DFT results

When In3GaAs3Sb (space group R3m) is calculated with DFT-PBEsol (remark: without LO-TO splitting), the highest zone-center phonon is 244 cm⁻¹.

We ran GFN1-xTB (tight binding) on indium mononitride (InN) (remark: without LO-TO splitting) and found that its highest zone-center phonon is 432 cm⁻¹. In experiments on InN (F-43m), the highest zone-centre phonon is 457 cm⁻¹ (film, Raman scattering).

We ran DFT-r2SCAN on MgNb2O6 (space group C2/m) (remark: without LO-TO splitting) and found that its highest zone-center phonon is 871 cm⁻¹. Experiment gives MgNb2O6 (Pbcn) a highest zone-centre phonon of 906.8 cm⁻¹ (powder, doped, Raman).

When F1 N2 Sr2 (space group No. 15) is calculated with DFT-r2SCAN (remark: without LO-TO splitting), the highest zone-center phonon is 1231 cm⁻¹.

When MgCdSSe (space group P4/mmm) is calculated with DFT-PBEsol (remark: without LO-TO splitting), the highest zone-center phonon is 230 cm⁻¹.

When Al1 Ba1 Pt4 (space group No. 216) is calculated with DFT-PBEsol (remark: without LO-TO splitting), the highest zone-center phonon is 218 cm⁻¹.

When In1 Pd3 (space group No. 221) (uniaxial strain ε = -1.6% along [110]) is calculated with WC (remark: without LO-TO splitting), the highest zone-center phonon is 208 cm⁻¹.

We ran DFT-HSE06 on N2 V1 Y1 (space group No. 166) (remark: without LO-TO splitting) and found that its highest zone-center phonon is 616 cm⁻¹.